DFT results

Crystal, Symmetry, experimental value, Method, Remark, Enthalpy of formation [eV atom⁻¹]
ZrRh2 intermetallic, Pnma, -, r²SCAN, doubtful: it includes the strain energy of another functional's geometry, -0.79
Ti2Au3 intermetallic, P4/nmm, -, GGA-PBEsol, -, -0.48
ordered In0.125Ga0.875P0.75As0.25, Cm, -, HSE06, -, -0.47
Ti3Nb2Al2, R-3m, -, AM05, doubtful: it includes the strain energy of another functional's geometry, -0.23
LaCuIn3 intermetallic, I4mm, -, WC, doubtful: it includes the strain energy of another functional's geometry, -0.36
SrNi4Ga2 intermetallic, I4/mcm, -, r²SCAN+rVV10, -, -0.30
TaNb2 intermetallic, I4/mmm, -, LDA, doubtful: it includes the strain energy of another functional's geometry, 0.01
CuAu-ordered InCuS2, -, "InCuS2 (I-42d): formation enthalpy -222 kJ/mol, or -0.574 eV per atom (give or take 0.034, from 902 to 1,110 K, by Knudsen-cell mass spectrometry)", r²SCAN, -, -0.66
Hf4Fe intermetallic, I4/m, -, LDA, doubtful: it includes the strain energy of another functional's geometry, -0.09
V2O5, P21/c, V2O5 (Pmmn): formation enthalpy -1600 kJ/mol (298 K), N12, doubtful: it includes the strain energy of another functional's geometry, -2.15
AlInB4N2Sb4, Cm, -, r²SCAN, -, 0.05
Rh8Al intermetallic, I4/mmm, -, HSE06, doubtful: it includes the strain energy of another functional's geometry, -0.22
ordered Zn0.5Hg0.5GeP1.5As0.5, P1, -, LDA, -, -0.08
Ba4Sn2Bi5 intermetallic, P2/m, -, GGA-PBEsol, -, -0.72
La3ZnIn2, P4/mmm, -, BLYP, doubtful: it includes the strain energy of another functional's geometry, -0.41
WCuAl intermetallic, P3112, -, HSE06, doubtful: it includes the strain energy of another functional's geometry, 0.27